DFT results

HSE12s predicts that Cu5Si (pentacopper silicide) in No. 189 has a density of states within about 0.2 eV of the Fermi level of 0.240 states/eV per atom.
r2SCAN predicts that K2InScI6 in R3 has a hole mass (harmonic mean over directions) of 1.114 m_e.
OFR2 gives TiPt5P in P4/mmm a volume of 15.1 Å³ per atom.
r2SCAN+D3(BJ)-ATM predicts that C16H12Se2 in No. 4 has a volume of 10.9 Å³ per atom.
r2SCAN+SOC predicts that Cu3Ag3Sn2In2 in No. 6 has a density of states within about 0.2 eV of the Fermi level of 0.328 states/eV per atom.
r2SCAN gives Ca2Au4GaGe3 in No. 115 (pressurized to 8 GPa) a volume of 18.8 Å³ per atom.
HSE06 predicts that MgZn5S4Te2 in R3 has a lattice constant a of 6.982 Å, a lattice constant c of 19.84 Å, a density of 4.369 g/cm³ and a mean distance to the nearest neighbour of 2.409 Å.
MACE-MPA-0 (machine-learned potential) gives W2N in P-31m a bulk modulus of 281 GPa.
r2SCAN+D3(BJ) gives BiSbSe4 in No. 12 (remark: doubtful: it relaxed to a cell whose proportions differ from the given one's by over 8%) a volume of 27.2 Å³ per atom.
SevenNet-0 (machine-learned potential) predicts that ScTiRu6B in No. 119 has a volume of 14.3 Å³ per atom.
HSE06 predicts that Pb2MgZnS4 in Pm has a density of 4.716 g/cm³, a mean distance to the nearest neighbour of 2.464 Å, a lattice constant a of 6.229 Å, a lattice constant b of 4.012 Å, a lattice constant c of 8.911 Å and a β of the conventional cell of 90.34 °.
PBEsol gives rock salt zinc monoxide in No. 225 a shear modulus (Hill average) of 69.88 GPa, a Young's modulus (Hill average) of 186.7 GPa, an elastic constant C11 of 259.6 GPa, an elastic constant C12 of 154.3 GPa and an elastic constant C44 of 84.49 GPa. In the lab, ZnO (P63mc) shows a Young's modulus of 123 GPa (298 K, isotropic average from single-crystal elastic constants). In the lab, ZnO (zincite, P63mc) shows a shear modulus of 44.2 GPa (polycrystal, 298 K, 99% dense, ultrasonic interferometry).
HSE06 predicts that Cr4RhPt in No. 216 has a density of states within about 0.2 eV of the Fermi level of 0.558 states/eV per atom.
HSE06 gives CsRb2BiO4 in No. 121 a formation energy of -1.23 eV per atom.
PBEsol gives SnSi6CGe6 in No. 8 a volume of 20.0 Å³ per atom.
HSE06+D3 predicts that C10H10O2S2 in No. 15 (+0.75% equibiaxial strain in (010)) has a lattice constant a of 22.47 Å, a lattice constant b of 5.268 Å, a lattice constant c of 9.211 Å, a density of 1.475 g/cm³, a mean distance to the nearest neighbour of 1.181 Å and a shortest distance from O to its first shell of neighbours of 1.353 Å. In the lab, C10H10O2S2 (C2/c) shows a = 22.175, b = 5.392, c = 9.083 Å (single crystal, 153 K, single-crystal X-ray diffraction, on the paper's own axes).
HISS gives CaCu2O3 in No. 59 (+3% axial strain along [100] at fixed cross-section) a density of states within about 0.4 eV of the Fermi level of 0.197 states/eV per atom, an energy relative to the unstrained cell of 7.694 meV/atom and a uniaxial stress, positive in tension of 6.504 GPa.
HSE06 gives PtTaNbTe6 in No. 8 a density of states within about 0.2 eV of the Fermi level of 0.196 states/eV per atom.
HSE06 gives CsCa2BiO5 in Immm (remark: doubtful: two programs disagree under PBEsol) a calculated smallest direct gap of 3.024 eV and a hole mass (harmonic mean over directions) of 1.738 m_e.
r2SCAN gives HfZrSi2C4 in No. 156 a volume of 13.2 Å³ per atom.
evGW0@PBEsol gives CdSiP2 in I-42d (-0.8% uniaxial strain along [110]) a calculated band gap of 1.93 eV. As measured, unstrained CdSiP2 (chalcopyrite, I-42d) has a band gap of 2.3 eV.
PBEsol predicts that VGaGe in No. 151 (cell parameters taken from VSiGe) has a density of states within about 0.2 eV of the Fermi level of 0.552 states/eV per atom.
GW (G0W0@HSE06) gives Au2CdSiSe4 in Pmn21 a calculated smallest direct gap of 2.230 eV and a median energy of the optical transitions of 5.536 eV.
MS-B86bl predicts that InGa2 in I4/mmm (+3% uniaxial strain along [100], other dimensions held) (remark: doubtful: the k-mesh, or the interpolation on it, may be too coarse) has a density of states within about 0.2 eV of the Fermi level of 0.380 states/eV per atom and a mean Fermi velocity of 11.88 10⁵ m/s.